[rev-vdW-DF2] Ga₄P₃ [R3̄m, rhombohedral]: density = 4.999 g/cm³, mean distance to the closest neighbouring atom = 2.506 Å, length of lattice vector a = 3.692 Å, c lattice constant = 31.39 Å, average distance from the Ga site to the atoms in its nearest-neighbour shell = 2.561 Å
[GGA-PBE] Ni₂PdPtSi₄ [Pm, monoclinic], (001) biaxial strain, ε = +2%: longest Pd bond length in the first coordination shell = 2.877 Å, strain component in the direction normal to (001) = -2.031 %
[DFT-LDA] monoclinic lanthanum orthotantalate, uniaxially strained by -0.5% along [010]: hole effective mass (harmonic mean over directions) = 1.754 m_e, elastic strain energy = 0.196 meV per atom, σ_uniaxial (tensile > 0) = -1.040 GPa
[r2SCAN+D3(BJ)-ATM] Mo4Se5Te3 [Pm], -1.5% biaxial strain in the (001) plane: calculated direct band gap = 1.065 eV
[GGA-PBEsol] HgPbSeTe [R3m, rhombohedral]: volume per atom = 37.1 Å³ per atom
[GGA-PBE] ordered Ga₀.₈Al₀.₂As₀.₄Sb₀.₆ [R3m, rhombohedral]: length of lattice vector a = 4.276 Å, c lattice constant = 52.27 Å, density = 4.940 g/cm³, mean distance to the closest neighbouring atom = 2.571 Å
[GGA-PBEsol] CoMnSb₂As₂ [Pm, monoclinic], at p = 12 GPa: net magnetization = 0.10 μB per atom
[r²SCAN] SnPdTe2S2 [P2/m]: calculated electronic band gap = 0.00 eV
[GW (G0W0 from PBE)] LaLuO3 [P3m1], +2.4% biaxial strain in the (0001) plane (remark: doubtful: the result may have an error that comes from the set-up or the analysis): calculated direct band gap = 5.291 eV; vs observed: LaLuO3 (Pnma): optical gap = 5.6 eV (at an unstated temperature, on a single crystal)
[GGA-PBEsol] yttrium disilicide [P6/mmm, hexagonal], cell parameters taken from YGa₂: density of states within about 0.2 eV of the Fermi energy = 0.591 states/eV per atom, ⟨v_F⟩ = 6.981 10⁵ m/s, C11 = 76.97 GPa, C12 = 92.86 GPa, C13 = 30.28 GPa, C33 = 106.6 GPa
[TPSS] ordered InCl₀.₇₅Br₀.₂₅ [P4/mmm, tetragonal]: calculated direct band gap = 0.841 eV
[GGA-PBEsol] ordered Ge₀.₂₅Si₀.₇₅O₂ [Fmm2, orthorhombic], at p = 6 GPa: volume per atom = 17.6 Å³ per atom
[GGA-PBEsol] cubic antiperovskite Ca₃SbN, uniaxially strained by +2% along [110]: lowest ω_opt(Γ) (< 0 if imaginary) = 96.74 cm⁻¹
[r²SCAN] ordered CsAl₀.₅Ga₀.₅S₂ [C2, monoclinic], (001) biaxial strain, ε = -1.2%: length of lattice vector a = 7.429 Å, lattice constant b = 12.22 Å, c lattice constant = 5.853 Å, density = 3.312 g/cm³, mean distance to the closest neighbouring atom = 2.608 Å, distance from aluminum to the closest atom in its first coordination shell = 2.256 Å
[GFN1-xTB (tight binding)] Si₈C₅Ge₃ [Pm, monoclinic], at p = 5 GPa (remark: doubtful: it relaxed to a cell whose proportions differ from the given one's by over 8%): density of states within about 0.4 eV of the Fermi energy = 0.179 states/eV per atom
[PET-OMAD-S (machine-learned potential)] tungsten(VI) sulfide [P6/mmm, hexagonal], at p = 8 GPa: volume per atom = 24.6 Å³ per atom